| compound | space group | case | functional | remark | result | experimental value |
|---|---|---|---|---|---|---|
| Fe3Ir4Ga | P4/mmm | - | SevenNet-0 (machine-learned potential) | doubtful: it relaxed to a cell whose proportions differ from the given one's by over 8% | lowest zone-center optical phonon frequency (negative if imaginary) -39.37 1/cm | - |
| Ga1 N1 Ti2 | R3̄m | +1.5% shear strain between [1-100] and [0001] | DFT (PBEsol) | - | lowest zone-center optical phonon frequency (negative if imaginary) 128.2 1/cm | - |
| HfPtCu2 | P4/mmm | - | SevenNet-l3i5 (machine-learned potential) | - | lowest zone-center optical phonon frequency (negative if imaginary) 45.38 1/cm | - |
| Cl1 Cs1 H1 O1 Rb1 | P1 | +1.5% biaxial strain in the (001) plane, other dimensions held | MACE-MPA-0 (machine-learned potential) | - | lowest zone-center optical phonon frequency (negative if imaginary) 34.91 1/cm | - |
| Au2 Hg2 Mg1 Y1 | P3̄m1 | on the lattice of MgYAu2Zn2 | r2SCAN meta-GGA | - | lowest zone-center optical phonon frequency (negative if imaginary) 45.60 1/cm | - |
| Ca2 Na1 O1 P1 | P4/mmm | - | DFT (PBEsol) | - | lowest zone-center optical phonon frequency (negative if imaginary) 89.07 1/cm | - |
| Al4 Nb1 Ta3 | Pm | - | DFT (PBEsol) | - | lowest zone-center optical phonon frequency (negative if imaginary) 90.06 1/cm | - |
| Mo1 Ni5 | Cmmm | - | PET-OMAD-S (machine-learned potential) | - | lowest zone-center optical phonon frequency (negative if imaginary) 173.3 1/cm | - |
| Hf2 N1 | I4₁/amd | on the lattice of Ti2N | SevenNet-0 (machine-learned potential) | - | lowest zone-center optical phonon frequency (negative if imaginary) 103.0 1/cm | - |
| In1 Mg1 Zr2 | Pmmm | - | HSE06 hybrid DFT | - | lowest zone-center optical phonon frequency (negative if imaginary) 118.0 1/cm | - |
| Ag2 B2 S2 Se1 Te1 | C2 | +1.2% biaxial strain in the (001) plane | DFT (PBEsol) | - | lowest zone-center optical phonon frequency (negative if imaginary) 41.79 1/cm; mean clamped-ion dielectric constant 9.941; directionally averaged long-wavelength refractive index 3.153 | - |
| 2H-MoTe2 | P63/mmc | +2% uniaxial strain along [0001] | r²SCAN+rVV10 | - | lowest zone-center optical phonon frequency (negative if imaginary) 20.62 1/cm; average lattice thermal conductivity at 300 K 18.59 W/m-K; lattice contribution to the thermal conductivity normal to the c axis at 300 K 27.13 W/m-K; mean κ_lat of the monoisotopic crystal at T = 300 K 19.84 W/m-K | unstrained MoTe2 (P63/mmc): thermal conductivity = 2.5 W/(m K) (single crystal, along c, 300 K, TDTR), thermal conductivity = 19 W/(m K) (single crystal, in the basal plane, 300 K, beam-offset TDTR) |
| Ag1 Cl3 Mg1 | R3̄ | +4.5% biaxial strain in the (0001) plane, other dimensions held | r²SCAN+D3(BJ)-ATM | - | lowest zone-center optical phonon frequency (negative if imaginary) 21.31 1/cm; mean clamped-ion dielectric constant 3.105; directionally averaged long-wavelength refractive index 1.762; birefringence n∥ − n⊥ relative to the optic axis -0.105 | - |
| Au2 K1 Na1 Te2 | P3̄m1 | - | MACE-MPA-0 (machine-learned potential) | - | lowest zone-center optical phonon frequency (negative if imaginary) 19.30 1/cm | - |
| Al3 As3 Ga1 Sb1 | P3m1 | -1.2% biaxial strain in the (0001) plane | DFT (PBEsol) | - | lowest zone-center optical phonon frequency (negative if imaginary) 41.26 1/cm | - |
| BaPtGe3 | I4mm | - | r2SCAN meta-GGA | - | lowest zone-center optical phonon frequency (negative if imaginary) 95.57 1/cm | - |
| As5 In6 Sb1 | Pmm2 | - | r2SCAN meta-GGA | - | lowest zone-center optical phonon frequency (negative if imaginary) 37.60 1/cm; average lattice thermal conductivity at 300 K 14.19 W/m-K; mean κ_lat of the monoisotopic crystal at T = 300 K 14.22 W/m-K | - |
| InGa2Al2As5 | I-4m2 | - | HSE06 hybrid DFT | - | lowest zone-center optical phonon frequency (negative if imaginary) 55.35 1/cm | - |
| Ga1 Mn1 Sn1 | I4mm | on the lattice of MnAlSn | DFT (PBEsol) | - | lowest zone-center optical phonon frequency (negative if imaginary) 149.6 1/cm | - |
| As6 Ga5 In3 P2 | R3m | at 3 GPa | MACE-MPA-0 (machine-learned potential) | - | lowest zone-center optical phonon frequency (negative if imaginary) 23.98 1/cm | - |
| Mo5 V3 | P4/mmm | at 16 GPa | DFT (PBEsol) | - | lowest zone-center optical phonon frequency (negative if imaginary) 76.58 1/cm | - |
| As1 Cu1 La2 S5 | Ima2 | on the lattice of La2CuSbS5 | DFT (PBEsol) | - | lowest zone-center optical phonon frequency (negative if imaginary) 10.20 1/cm | - |
| Au1 Ba2 P1 | Fm3̄m | +1.5% biaxial strain in the (111) plane, other dimensions held | DFT (PBEsol) | - | lowest zone-center optical phonon frequency (negative if imaginary) 57.80 1/cm | - |
| Au1 Ga1 S2 | I4̄2d | - | DFT (PBEsol) | - | lowest zone-center optical phonon frequency (negative if imaginary) -31.12 1/cm | - |